First-principles data

## trigonal LiAlS2 [#156], under biaxial strain of +3% in the (0001) plane
PBE results
computed direct gap Eg,dir: 1.398 eV

## trigonal Ga2AlN3 [#156]
HSE06@PBE results
computed direct gap Eg,dir: 3.652 eV
expt.: Ga2AlN3 (alloy, P63mc): band gap = 4.09 eV (film, photoluminescence peak)

## rhombohedral GeS [#160]
GW (G₀W₀@PBE) results
remark: doubtful: the step to a band edge, which was taken from another method's bands, may not hold here
computed direct gap Eg,dir: 0.215 eV
expt.: GeS (Pnma): smallest direct gap = 1.7 eV (single crystal, 20 K, photoreflectance)

## InGa3Te2Se2 [P3m1]
LDA results
remark: doubtful: the gap is so narrow that the bands may be crossed or inverted
computed direct gap Eg,dir: 0.052 eV